Calculated properties

With r2SCAN meta-GGA, we obtain for SrPtP6 [C2/m, no. 12] a volume of 22 Å³ per atom. Experimentally, C20H14N2S6 (P21/c) at ambient pressure has a volume of 12.11 Å³/atom (271 K, diffraction). Calculations on C20H14N2S6 [P21/c, no. 14] (at 3 GPa) with r²SCAN+D3(BJ)-ATM (remark: doubtful: the cell isn't fully relaxed) yield a volume of 10 Å³ per atom. Experimentally, unstrained C3H6N8 (P-1) has a volume of 8.57 Å³/atom (150 K, diffraction). Calculations on C3H6N8 [P-1] (-1% biaxial strain in the (001) plane) with rVV10 yield a volume of 8 Å³ per atom. Calculations on In3Ga4P6As [Cm, no. 8] with r2SCAN meta-GGA yield a volume of 23 Å³ per atom.